DFT results

crystal	symmetry	case	functional	remark	result	lab value
Ba3Ti2SnO9	No. 65	+1.5% isotropic strain within the (010) plane	SevenNet-0 (machine-learned potential)	-	E(ε) − E(0) 5.846 meV atom⁻¹; average of the two in-plane principal stresses (tension taken as positive) 4.453 GPa	-
VPtNi2Si4	No. 6	-	PBEsol	-	formation energy from the elements -0.38 eV atom⁻¹	-
Mg3Pb	No. 194	-	SCAN	-	calculated energy band gap 0.00 eV	-
Nb2Si3C5	R3m	at 6 GPa	PBEsol	-	relative volume variation -2.741 %	-
cubic KCdF3	Pm-3m	-	r²SCAN	-	lattice parameter a 4.386 Å; ρ 4.104 g/cm³; average nearest-neighbor distance 2.374 Å; min. K–1NN distance 3.101 Å; longest K–neighbour distance in the first coordination sphere 3.101 Å	-
CsCdBr3	P63/mmc	-	PBE0	-	calculated minimum vertical band gap 4.668 eV	optical gap 4.1 eV (experimental value quoted from earlier work)
Ga5ScN6	No. 146	-	r²SCAN	-	orientationally averaged effective hole mass (harmonic average) 0.555 m_e; G_VRH 89.63 GPa; Hill-averaged Young's modulus 231.3 GPa; c11 316.0 GPa; c12 139.2 GPa	-
Ni	Fm-3m	spins alternating (111) planes	PBE	doubtful: it includes the strain energy of another functional's geometry	relative energy E_rel (FM-initialized state taken as zero) 58.90 meV per Ni atom	-
cubic barium zirconium oxide	No. 221	-3% isotropic strain within the (001) plane	rigid-ion Morse (force field)	-	E(ε) − E(0) 39.75 meV atom⁻¹; average of the two in-plane principal stresses (tension taken as positive) -15.54 GPa	-
columbite titanium(IV) oxide	-	uniaxial strain ε = -1.5% along [001]	PBEsol	-	lattice parameter a 4.566 Å; b 5.516 Å; cell length c 4.806 Å; ρ 4.383 g/cm³; average nearest-neighbor distance 1.863 Å; min. Ti–1NN distance 1.863 Å	TiO2 (Pbcn): a = 4.531, b = 5.501, c = 4.906 Å (powder, on the paper's own axes); unstrained TiO2 (columbite TiO2-II, Pbcn): density 4.33 g/cm³
potassium calcium trichloride (KCaCl3)	No. 221	-	LAK	-	electron effective mass 0.47 m_e	-
Cu2MnSn	No. 63	(100) biaxial strain, ε_∥ = -2.25%, ε_⊥ = 0	SCAN	-	magnetic moment per atom 0.98 Bohr magnetons per atom	unstrained Cu2MnSn (Fm-3m): saturation moment per atom 1.02 μB
MgAgZnPb	No. 216	-	SevenNet-l3i5 (machine-learned potential)	without LO-TO splitting	highest optical phonon frequency at Γ 132 cm⁻¹	-
CoPd2NiGe4	No. 6	(001) biaxial strain, ε_∥ = -1.5%, ε_⊥ = 0	MACE-MPA-0 (machine-learned potential)	-	E(ε) − E(0) 6.157 meV atom⁻¹; average of the two in-plane principal stresses (tension taken as positive) -4.602 GPa	-
LiHgB2C2	No. 164	under 6 GPa	PBE+D3(BJ)	-	lattice parameter a 2.734 Å; cell length c 8.913 Å; ρ 7.284 g/cm³; average nearest-neighbor distance 1.888 Å; min. Hg–1NN distance 2.734 Å; longest Hg–neighbour distance in the first coordination sphere 2.734 Å	-
barium iron tantalate (Ba2FeTaO6)	No. 123	uniaxial strain ε = -3% along [110]	r²SCAN	not the ground state	mean atomic volume 13.3 Å³/atom	-
RbF	Fm-3m	on the lattice of CsF	PBEsol	-	calculated energy band gap 4.70 eV	unstrained RbF (NaCl structure, Fm-3m): band gap 10.3 eV
GST-124 (GeSb2Te4)	-	ultrathin sheet	PBEsol	-	ionization potential (IP) 4.83 eV	-
Ti2MoPt	No. 225	-	PBEsol	-	c44 80.73 GPa; Voigt-Reuss-Hill Poisson ratio ν_VRH 0.303; polycrystalline P-wave velocity 5.639 km/s; transverse elastic wave velocity in the polycrystal 2.997 km/s; elastic Debye temperature θ_D 404.4 K	-
TiN	Fm-3m	on the lattice of ZrN	PBEsol	without LO-TO splitting	highest optical phonon frequency at Γ 269 cm⁻¹	-
Ti2Mo2CN3	P3m1	-1.5% uniaxial strain along [0001], other dimensions held	rev-vdW-DF2	doubtful	density of states within about 0.2 eV of the Fermi energy 0.650 states/eV per atom; degree of spin polarisation around E_F -8.37 %; largest local spin magnetic moment μ_spin 0.337 μ_B	-
Zr2TiN3	No. 164	-1.5% isotropic strain within the (0001) plane	PBEsol	-	density of states within about 0.2 eV of the Fermi energy 0.336 states/eV per atom; E(ε) − E(0) 7.155 meV atom⁻¹; average of the two in-plane principal stresses (tension taken as positive) -7.094 GPa	-
YHfCo11	No. 44	[001]–[010] shear strain: +1.12%	PBEsol	-	average nearest-neighbor distance 2.376 Å; min. Y–1NN distance 2.744 Å; longest Y–neighbour distance in the first coordination sphere 3.234 Å	-
ScTi3C4	No. 65	-1.5% isotropic strain within the (010) plane	PBEsol	-	density of states within about 0.2 eV of the Fermi energy 0.260 states/eV per atom; E(ε) − E(0) 8.889 meV atom⁻¹; average of the two in-plane principal stresses (tension taken as positive) -9.093 GPa	-